[r2SCAN+rVV10] WMoSe₂S₂ (P1, triclinic): hole effective mass (harmonic mean over directions) = 0.823 m0, WMoSe₄–WMoS₄ mixing energy (Cm endmembers as reference) = -1.075 meV atom⁻¹
[DFT-HSE06] AlB₄As₅ (R3m, rhombohedral) (remark: doubtful: it includes the strain energy of another functional's geometry): E_f = -0.06 eV atom⁻¹
[DFT-PBEsol] rock-salt TaC, (110) biaxial strain, ε = +1.6%: V/N = 11.2 Å³/atom; vs experiment: unstrained TaC (Fm-3m): volume = 11.04 Å³/atom (diffraction)
[SevenNet-0 (machine-learned potential)] CaLa₂TiO₆ (R3̄, rhombohedral): V/N = 14.0 Å³/atom